Simulation summary

fct PtCo by OFR2 (remark: not the ground state) => volume 13 Å^3/atom; vs measured: volume 13.34 Å³/atom (diffraction)
cubic Ni2TiO4 (Fd-3m) by MACE-MPA-0 (machine-learned potential) => bulk modulus K 169 GPa
cubic LiNi3C (Pm-3m) by DFT-PBEsol => C44 28.12 GPa, maximum local spin moment 0.155 μ_B, isotropic Poisson ratio (VRH) 0.362, isotropic aggregate VP 6.327 km s⁻¹, S-wave velocity of the polycrystalline material 2.943 km s⁻¹, θD^el 454.9 K
trigonal Sc2In3AlN6 (P3m1), +3.6% biaxial strain in the (0001) plane by DFT (r2SCAN) => energy difference ΔE with respect to the unstrained lattice 40.07 meV per atom, average in-plane stress (tensile positive) 14.86 GPa